Sc₂IrCu in #225, +2.4% biaxial strain in the (110) plane, other dimensions held by DFT-r2SCAN (remark: without LO-TO splitting) → highest-frequency Γ mode without LO–TO splitting 257 cm⁻¹
KLiO in #139 by DFT-HSE06 (remark: without LO-TO splitting) → highest-frequency Γ mode without LO–TO splitting 795 cm⁻¹
Ta₆CN₂ in #162 by DFT-PBEsol (remark: without LO-TO splitting) → highest-frequency Γ mode without LO–TO splitting 711 cm⁻¹
Ta2VSi2Ge in Cmmm by PET-MAD-S 1.6 (machine-learned potential) (remark: without LO-TO splitting) → highest-frequency Γ mode without LO–TO splitting 397 cm⁻¹
Ru2Ga3 in I4/mmm by MACE-MPA-0 (machine-learned potential) (remark: without LO-TO splitting) → highest-frequency Γ mode without LO–TO splitting 212 cm⁻¹
In2Al2AsSb3 in P3m1 by PET-OMAD-S (machine-learned potential) (remark: without LO-TO splitting) → highest-frequency Γ mode without LO–TO splitting 337 cm⁻¹
gallium arsenide (GaAs) in #129 by r2SCAN+rVV10 (remark: doubtful: it relaxed to a cell whose proportions differ from the given one's by over 8%; without LO-TO splitting) → highest-frequency Γ mode without LO–TO splitting 270 cm⁻¹ [lab value: GaAs (F-43m): highest zone-centre phonon = 269 cm⁻¹ (far-infrared ellipsometry)]
CaRh4P3 in P4/mmm by DFT-PBEsol (remark: without LO-TO splitting) → highest-frequency Γ mode without LO–TO splitting 402 cm⁻¹
CaRu₂GeAs in #107 by optB88-vdW (remark: without LO-TO splitting) → highest-frequency Γ mode without LO–TO splitting 269 cm⁻¹
Ba₂MgS₂I₂ in #139 by PET-OMat-S+D3(BJ) (machine-learned potential) (remark: without LO-TO splitting) → highest-frequency Γ mode without LO–TO splitting 358 cm⁻¹
Ga₄N₃P in #156 by DFT-r2SCAN (remark: without LO-TO splitting) → highest-frequency Γ mode without LO–TO splitting 669 cm⁻¹
CsAg₂Cl₃ in #71, on the lattice of RbAg2Cl3 by DFT-PBEsol (remark: without LO-TO splitting) → highest-frequency Γ mode without LO–TO splitting 245 cm⁻¹
Mg₄SiGe in #166 by DFT-r2SCAN (remark: without LO-TO splitting) → highest-frequency Γ mode without LO–TO splitting 294 cm⁻¹
CdBe3S3Se in Pmm2, -1.5% uniaxial strain along [100] by DFT-HSE06 (remark: without LO-TO splitting) → highest-frequency Γ mode without LO–TO splitting 629 cm⁻¹
WTaNbMo₃ in #35 by PET-MAD-S 1.6 (machine-learned potential) (remark: without LO-TO splitting) → highest-frequency Γ mode without LO–TO splitting 208 cm⁻¹
Mg₂CdN₂ in #12 by DFT-r2SCAN (remark: without LO-TO splitting) → highest-frequency Γ mode without LO–TO splitting 633 cm⁻¹